First-principles data

C18H12IN3O3 (P-1, #2)
functional: r2SCAN+D3(BJ)
electron effective mass m*: 6.09 m0

CdSiP2 (I-42d, #122), ε_biax = +1.5% in the (001) plane
functional: hybrid DFT (HSE06)
calculated direct band gap: 1.877 eV
harmonic mean of the directional hole effective masses: 0.289 m0
E_strain: 3.102 meV per atom
mean biaxial stress (tension positive): 1.532 GPa
lab value: unstrained CdSiP2 (I-42d): smallest direct gap = 2.65 eV (298 K); unstrained CdSiP2 (chalcopyrite, I-42d): hole mass = 0.7 m_e

Ni2NpSi2 (I4/mmm, #139), ε_biax = +0.75% in the (110) plane
functional: PBEsol+SOC
remark: doubtful: the average over energy may be far from the value at the Fermi level itself, and can even change the other way
electronic density of states near the Fermi level (within about 0.4 eV): 1.499 states/eV per atom

ZnTe (P63mc, #186), ε_biax = +1% in the (0001) plane
functional: DFT (PBEsol)
volume: 28.1 Å3/atom
lab value: unstrained ZnTe (F-43m): volume = 28.08 Å³/atom (diffraction)

RhScBaO6 (P-31c, #163), ε_biax = -3% in the (0001) plane
functional: PBEsol+DMFT
calculated band-gap energy: 0.00 eV

Ga10NiLa2 (I4/mmm, #139)
functional: PET-OMAD-S (machine-learned potential)
volume: 18.6 Å3/atom

VTi4N4 (I4/m, #87)
functional: DFT (PBEsol)
lowest ω_opt(Γ) (< 0 if imaginary): 243.0 1/cm

Ir13Mn3 (Amm2, #38)
functional: TM
remark: not the ground state
electronic density of states near the Fermi level (within about 0.4 eV): 0.949 states/eV per atom
spin polarization near the Fermi level: 13.04 %
largest on-site spin moment: 3.023 μB